First-principles data

crystal  space group  method  result  measured
monoclinic Sc2Mn3Co  #12  DFT (r2SCAN)  highest magnetic moment on any atom 3.31 μ_B; Js 0.30 T; magnitude of the spin polarization at the Fermi level 4 %; energy gain of the FM state over the most stable alternative spin configuration -106 meV per magnetic atom  -
orthorhombic Ti3Fe3Ir3Ga2Ge  #44  DFT (r2SCAN)  shear modulus 98 GPa; Young's modulus 253 GPa  -
rhombohedral Li6Ni2CuN3  #148  DFT-PBEsol  ΔEf -0.36 eV/atom  -
trigonal NiCoMnMo4B7N7SeS7Cl6  #147  r²SCAN+rVV10  bulk elastic modulus 62 GPa  -
cubic FeGa4  #229  DFT (r2SCAN)  volume 17.0 Å³ per atom  -
rhombohedral HfP2S6  #146  r²SCAN+rVV10  magnetization M 0.00 μB/atom  -
tetragonal GdTi4Fe5 (120)  #83  DFT (r2SCAN)  work function Φ 3.76 eV  -
trigonal antimony sulfoiodide (SbSI)  #156  hybrid DFT (HSE06)  calculated minimum direct band gap 2.03 eV; calculated E_gap with SO coupling 1.52 eV  SbSI (Pnma): band gap 1.88 eV; SbSI (phase not stated): smallest direct gap 2.03 eV (thermoabsorption)
monoclinic HfRuTe4  #11  r²SCAN+rVV10  magnetization M 0.00 μB/atom  -
tetragonal CoRhPt  #107  DFT (r2SCAN)  ΔEf -0.07 eV/atom  -
orthorhombic CoPd2ZrO6  #74  r²SCAN+U  calculated minimum direct band gap 0.48 eV  -
triclinic Sr2SnWO6  #2  DFT (r2SCAN)  ΔEf -2.62 eV/atom  -